DFT results

crystal, space group, case, theory, remark, result, observed
ordered In0.875Ga0.125Se, R3m, "2D sheet, 2-layer-thick film", HSE06+D3, doubtful, ionisation energy 6.16 eV, -
tetragonal strontium titanium oxide, -, -, TASK, -, calculated band gap 2.71 eV, "band gap = 3.26 eV (perovskite, single crystal, 3 K, optical absorption)"
MnFeGe, P-62m, "neutral missing Mn atom (v_Mn), 27 atoms per supercell, pure elements as reference", DFT-HSE06, doubtful: it includes the strain energy of another functional's geometry, formation enthalpy 0.37 eV, -
Sc2Te, I4/mmm, -, BEEF-vdW, -, electronic density of states near the Fermi level (within about 0.4 eV) 0.958 states/eV per atom, -